Computed values

We ran GGA-PBE on orthorhombic ordered CdS₀.₇₅Se₀.₂₅ [Pmm2, no. 25] ((001)-plane biaxial strain: +1.6%) and found that its lattice constant a is 4.305 Å, its lattice constant b is 8.617 Å, its lattice constant c is 5.852 Å, its density is 4.779 g/cm³, its mean distance to the nearest neighbour is 2.589 Å and its shortest distance from Cd to its first shell of neighbours is 2.571 Å.
When cubic K4 S4 Sn1 [P4̄3m, no. 215] ((001)-plane biaxial strain: +1.5%) is calculated with PBE0@PBE, the calculated band gap is 3.5 eV.
When a sheet of ordered Sn₀.₅Ge₀.₅S is calculated with MS2, the electron affinity is 3.9 eV.
We ran DFT-LDA on trigonal Te [P3121] (-3% biaxial strain in the (0001) plane) and found that its volume is 30 Å³/atom. In experiments on unstrained Te (P3121), the volume is 34.00 Å³/atom (diffraction).
When a sheet of CuBr is calculated with GGA-PBEsol (remark: without LO-TO splitting), the top optical phonon is 185 cm-1.
When a sheet of I2 Mg1 is calculated with HSE, the ionization energy is 7.0 eV.
When MgIrAs2 [R3m] is calculated with DFT-LDA, the density of states within about 0.2 eV of the Fermi level is 0.541 states/eV per atom and the mean Fermi velocity is 4.746 10⁵ m/s.
When TiSn3S8 [R-3m] is calculated with DFT-LDA (remark: without LO-TO splitting), the top optical phonon is 342 cm-1.
We ran HSE on Sr2ZrTiO6 [Pmm2] and found that its calculated smallest direct gap is 4.466 eV.
When monoclinic C6 Si5 Sn1 [C2, no. 5] (at 20 gigapascals) is calculated with GFN1-xTB (tight binding), the hole mass (harmonic mean over directions) is 0.810 m_e.
We ran WC on cubic BaZrO3 [Pm-3m] (started as Amm2) (remark: doubtful: it includes the strain energy of another functional's geometry) and found that its energy relative to the Pm-3m structure is 0.82 meV/atom.
We ran PET-OMat-S (machine-learned potential) on KAgBr2 [P-3m1] (at 3 GPa) and found that its volume is 28 Å³/atom.
We ran GGA-PBE on orthorhombic Ni1 Pt1 Si2 [Pmc2₁, no. 26] (ε_[010] = -3.6%, uniaxial) and found that its volume is 14 Å³/atom.
We ran GGA-PBE on GaSc3N4 [Cmmm] and found that its bulk modulus is 195 GPa.
We ran GGA-PBE on cubic N4 Si3 [Fd3̄m, no. 227] (lattice fixed to that of Ge₃N₄) and found that its mean electron mass is 0.40 m_e. As measured, N4 Si3 (amorphous) has an electron mass of 0.5 m_e (film, approximate value).
When trigonal Ga2 In1 N3 [P3̄m1, no. 164] (ε_[112̄0] = +2%, uniaxial) is calculated with WC, the calculated band gap is 0.0 eV.
We ran PET-OMat-S (machine-learned potential) on GeSi4C5 [R3m] and found that its volume is 11 Å³/atom.
When orthorhombic Co1 Ir1 Ru1 W1 [Pmmm, no. 47] (uniaxially strained by +1.5% along [100], zero transverse strain) is calculated with optB88-vdW, the lowest optical phonon at the zone centre (negative if imaginary) is 79.00 cm⁻¹.
We ran non-SCC DFTB (tight binding) on SiO2 [C2/c] and found that its volume is 14 Å³/atom. When it is measured, the volume is 17.22 Å³/atom (diffraction).
When WMoS4 [P-6m2] (+1.5% biaxial strain in the (0001) plane) is calculated with PET-OMat-S+D3(BJ) (machine-learned potential), the volume is 18 Å³/atom.
We ran GGA-PBE on orthorhombic ordered TiSi₀.₅Ge₀.₅ [Pmmm, no. 47] ((100)-plane biaxial strain: -2.4%) and found that its lowest optical phonon at the zone centre (negative if imaginary) is 111.6 cm⁻¹.
We ran DFT-LDA on monoclinic Al1 Cl4 Cu1 [P2/m, no. 10] (ε_[100] = +2.4%, uniaxial) (remark: doubtful) and found that its hole mass (harmonic mean over directions) is 4.530 m_e.
We ran vdW-DF on B3 LiCl and found that its volume is 22 Å³/atom. In experiments on LiCl (Fm-3m), the volume is 17.00 Å³/atom (diffraction).
We ran GGA-PBEsol on LiCoAs [P4/nmm] and found that its volume is 14 Å³/atom.